Computed values

| formula | symmetry | case | theory | remark | result | expt. |
|---|---|---|---|---|---|---|
| MgVRu2 | P4/mmm, #123 | - | DFT-r2SCAN | - | lattice parameter a 2.997 Å; length of lattice vector c 6.268 Å; mass density 8.182 g/cm3; average nearest-neighbor distance 2.594 Å | - |
| Li2MgSiSe3S | P1, #1 | - | DFT-PBEsol | doubtful | electron band mass 0.52 mₑ | - |
| TlCdFBr2 | P21/m, #11 | ε_biax = +1% in the (001) plane | r2SCAN+rVV10 | - | out-of-plane strain ε⊥ for the (001) orientation -1.004 % | - |
| Ba2SbCl | R-3m, #166 | - | rSCAN | - | atomic volume 40 Å³ per atom | - |
| Cs3GaF6 | P-1, #2 | - | WC | - | electron band mass 0.44 mₑ | - |
| CsIF2 | P63/mmc, #194 | - | DFT-HSE06 | - | calculated minimum direct band gap 3.884 eV | - |
| Ta10ZrV | C2/m | - | vdW-DF3-opt1 | - | mean density of states in a window of roughly ±0.4 eV centred on EF 1.427 states/eV per atom | - |
| Co2NiSi3P6 | C2, #5 | ε_biax = -2.4% in the (010) plane | DFT-r2SCAN | - | lattice parameter a 11.52 Å; unit-cell edge length b 5.129 Å; length of lattice vector c 7.131 Å; mass density 3.800 g/cm3; average nearest-neighbor distance 2.165 Å; shortest center-to-vertex distance in the Ni coordination polyhedron 2.164 Å | - |
| Mg4Hg3O7 | I4/mmm, #139 | - | DFT-HSE06 | - | calculated bandgap 0.0 eV | - |
| rock salt indium mononitride | Fm-3m, #225 | uniaxial strain ε = -3% along [110] | DFT-r2SCAN | without LO-TO splitting | highest-frequency Γ mode without LO–TO splitting 334 cm^-1 | InN (F-43m): highest zone-centre phonon 457 cm⁻¹ (film, Raman scattering) |
| Mg2NiAg | P4/mmm, #123 | - | SevenNet-0 (machine-learned potential) | - | Hill-averaged shear modulus GH 28.82 GPa; E_VRH 77.83 GPa; C11 118.5 GPa; C12 68.99 GPa; C13 77.36 GPa; C33 97.33 GPa | - |
| BeCdZn2Te4 | R3m | - | DFT-r2SCAN | without LO-TO splitting | highest-frequency Γ mode without LO–TO splitting 465 cm^-1 | - |